GdPt in No. 62 by B3LYP → formation energy -1.48 eV per atom [experiment: formation enthalpy = -1.133 eV/atom (powder, direct synthesis calorimetry)]
ammonium chloride in No. 215 by PBE0 → formation energy -0.64 eV per atom [experiment: NH4Cl (solid, Pm-3m): formation enthalpy = -314.4 kJ/mol (298 K)]
LBO (LiB3O5) in Pna21 by PBE+D3 → formation energy -2.44 eV per atom [experiment: formation enthalpy = -2335.9 kJ/mol (orthorhombic, 298 K)]
lithium calcium aluminum fluoride in No. 163 by vdW-DF3-opt2 → formation energy -3.75 eV per atom